Task: estimate the MACE-MPA-0 (machine-learned potential) result for Pt2Al3 [No. 164].
Answer: mean atomic volume 16 Å^3/atom

Task: estimate the vdW-DF result for antifluorite dilithium telluride (uniaxial [111] strain of +2.4%, laterally clamped).
Answer: computed direct band gap 3.087 eV

Task: estimate the DFT-PBEsol result for Hf2Ge [No. 140] (under an applied pressure of 9 GPa).
Answer: electronic DOS in a window of about ±0.2 eV centered on the Fermi energy 0.377 states/eV per atom, direction-averaged ωp 3.915 eV, free-carrier plasma energy in the ab plane 3.059 eV, Drude ħω_p (c-axis component) 5.222 eV, ρ × λ (directional average) 17.26 10⁻¹⁶ Ω m² and resistivity–mean free path product in the basal plane 25.57 10⁻¹⁶ Ω m²

Q: What does DFT-PBEsol give for tetragonal silicon(IV) sulfide?
A: The mean atomic volume is 22 Å^3/atom.
Experimentally, it has a volume of 21.34 Å³/atom (diffraction).

Task: estimate the DFT-PBEsol result for ZrSiC2 [No. 160] (ε_[0001] = +1.5%, uniaxial).
Answer: mean atomic volume 13 Å^3/atom

Q: What does DFT-r2SCAN give for ordered Ta0.75Nb0.25C [No. 139]?
A: The mean atomic volume is 11 Å^3/atom.

Task: estimate the GW (G₀W₀@PBE) result for ordered Si0.5Ge0.5 [No. 156].
Answer: computed energy gap 0.9 eV
Measurements on Si0.5Ge0.5 (alloy, amorphous) find an optical gap of 1.45 eV (film, hydrogenated a-Si,Ge:H, about 50 at.% Ge, glow discharge, Tauc plot).

Task: estimate the DFT-PBEsol result for ordered Ga0.5Al0.5N [No. 156] (biaxially strained by +2% in the (0001) plane).
Answer: mean atomic volume 11 Å^3/atom

Q: What does DFT-PBEsol give for TiCuAl [No. 107]?
A: The intrinsic resistivity at 300 K is 23 μΩ·cm.

Task: estimate the DFT (LDA) result for TiNi2Ga [Fm-3m] (on the lattice of TiNi2Sn).
Answer: magnetization M 0.0 μ_B/atom

Task: estimate the PW91 result for TaN [P-62m] (+4.5% shear strain between [11-20] and [1-100]).
Answer: electronic DOS in a window of about ±0.2 eV centered on the Fermi energy 0.100 states/eV per atom

Task: estimate the DFT-PBEsol result for CaZn2As2 [P-3m1] (at 6 GPa).
Answer: ΔV/V0 -7.575 %

Task: estimate the DFT-PBEsol result for antifluorite diberyllium boride.
Answer: mean atomic volume 8 Å^3/atom
Measurements on Be2B (Fm-3m) find a volume of 8.49 Å³/atom (diffraction).

Task: estimate the DFT-PBEsol result for Ru3Ag [No. 123].
Answer: formation enthalpy 0.4 eV per atom

Q: What does SevenNet-l3i5 (machine-learned potential) give for W3Nb2 [No. 166]?
A: The formation enthalpy is -0.1 eV per atom.

Task: estimate the DFT-PBEsol result for TiTaSi2 [No. 123].
Answer: elastic constant C13 44.50 GPa, elastic constant C33 359.0 GPa, elastic constant C44 17.25 GPa, direction-averaged ωp 4.424 eV, free-carrier plasma energy in the ab plane 4.350 eV and Drude ħω_p (c-axis component) 4.570 eV